Calculated properties

CaMgZnAl in F4̄3m, #216, at 1.5 GPa
functional: PBEsol
cell volume per atom: 20.0 Å3/atom

HfPb2GeO8 in Pmmm
functional: PBEsol
cell volume per atom: 12.6 Å3/atom

CaPt₃Cu₂ in P6/mmm, #191
functional: HSE12s+SOC
cell volume per atom: 17.0 Å3/atom

wurtzite ZnTe in P63mc, at 0.5 GPa
functional: LDA
cell volume per atom: 26.5 Å3/atom
experimental value: ZnTe (P63mc) at ambient pressure: volume = 27.59 Å³/atom (diffraction)